With DFT (r2SCAN), we obtain for the (10-10) surface of CrRhAs (space group P-62m) (11.1 Å film) (remark: not the ground state) a density of states within about 0.2 eV of the Fermi level of 0.529 states/eV per atom, a spin polarisation near the Fermi level of 32.45 % and a largest spin moment on one atom of 3.699 μB.
Calculations on a (11-20)-oriented surface of hexagonal GaMg (space group #187) (9.5 Å thin film) with DFT (r2SCAN) (remark: doubtful) yield a density of states within about 0.2 eV of the Fermi level of 0.369 states/eV per atom.
Calculations on the (11-20) surface of ZrPdAg (space group P63/mmc) (9.4 Å film) with SCAN+rVV10 yield a density of states within about 0.2 eV of the Fermi level of 0.843 states/eV per atom.
With DFT (r2SCAN), we obtain for a (010)-oriented surface of orthorhombic ordered Mg1.5Zn1.5Ga (space group #63) (10.2 Å thin film) a density of states within about 0.2 eV of the Fermi level of 0.305 states/eV per atom.
With BEEF-vdW, we obtain for the (110) surface of MnCo4 (space group I4/m) (3.9 Å film) a density of states within about 0.2 eV of the Fermi level of 1.035 states/eV per atom, a spin polarisation near the Fermi level of -60.59 % and a largest spin moment on one atom of 3.309 μB.
Calculations on a (10-10)-oriented surface of trigonal Sn2CuCo (space group #164) (6.9 Å thin film) with DFT (LDA) yield a density of states within about 0.2 eV of the Fermi level of 0.674 states/eV per atom.
Calculations on the (100) surface of TiTa (space group P4/nmm) (4.9 Å film) with SG4 yield a density of states within about 0.2 eV of the Fermi level of 1.277 states/eV per atom.
With DFT-PBEsol, we obtain for a (001)-oriented surface of orthorhombic Fe2GeO5 (space group #63) (9.4 Å thin film) a density of states within about 0.2 eV of the Fermi level of 0.281 states/eV per atom, a spin polarisation near the Fermi level of -57.70 % and a largest spin moment on one atom of 3.727 μB.
Calculations on a (001)-oriented film of W8Ta2Ti (roughly 14 angstroms thick, using the ordered phase's crystallographic axes, outermost tungsten atoms replaced by molybdenum) with v2-sregTM yield a density of states within about 0.2 eV of the Fermi level of 0.762 states/eV per atom.
Calculations on the (10-10) surface of Ta2W9Mo (space group P-3m1) (11.6 Å film) with DFT-PBEsol yield a density of states within about 0.2 eV of the Fermi level of 0.607 states/eV per atom.
With HISS, we obtain for the (100) surface of Ti4Co (space group I4/m) (7.0 Å film) a density of states within about 0.2 eV of the Fermi level of 0.642 states/eV per atom.
With hybrid DFT (HSE06), we obtain for Ni (space group R-3m) a density of states within about 0.2 eV of the Fermi level of 0.369 states/eV per atom, a spin polarisation near the Fermi level of -42.09 % and a largest spin moment on one atom of 1.046 μB. As measured, Ni (Fm-3m) has an ordered moment of 0.62 μB (for Ni, neutron scattering).